Computed values

Al$_6$Si$_4$C$_7$N$_2$ (R$\bar{3}$m) (NM calculation) was studied in r²SCAN, where its formation energy per atom equals -0.45 eV per atom.
Within r²SCAN+rVV10, Mg$_3$Mn$_4$O$_8$ (R$\bar{3}$m) is found to have a formation energy per atom of -2.41 eV per atom.
UNpReB$_6$ (Pbam) was studied in r²SCAN, where its largest local moment equals 2.35 Bohr magnetons and its energy by which FM order is favored over the best competing order equals -85 meV per magnetic atom.
Within r²SCAN, BaBiAs$_2$ (C2/m) is found to have a net magnetization of 0.00 μB per atom.
ThI3Cl (P-1) was studied in HSE, where its computed energy band gap equals 3.20 eV.
Within GGA-PBE, orthorhombic perovskite SrTcO$_3$ (Pnma) is found to have a formation energy per atom of -2.11 eV per atom.
MgAu$_2$O$_4$ (I4$_1$/a) was studied in r²SCAN+rVV10, where its cell volume per atom equals 15.1 Å³ per atom.
double perovskite Ca$_2$TiSiO$_6$ was studied in r²SCAN+U, where its cell volume per atom equals 10.2 Å³ per atom. In experiments on it, the volume is 10.17 Å³/atom (diffraction).
Within r²SCAN, KLuMn$_2$O$_6$ (Cmmm) is found to have a formation energy per atom of -2.42 eV per atom.
Within r²SCAN, tetragonal inverse Heusler Mn$_2$PtGa is found to have a largest local moment of 3.87 Bohr magnetons, a net magnetization of 0.02 T, an abs((N_↑ − N_↓)/(N_↑ + N_↓)) at E$_F$ of 4 % and an energy by which FM order is favored over the best competing order of -173 meV per magnetic atom.
Rb$_3$GdO$_3$ (Cmce) was studied in r²SCAN, where its formation energy per atom equals -2.07 eV per atom.
RbCoCrF6 (F-43m) was studied in r²SCAN+U, where its formation energy per atom equals -2.82 eV per atom.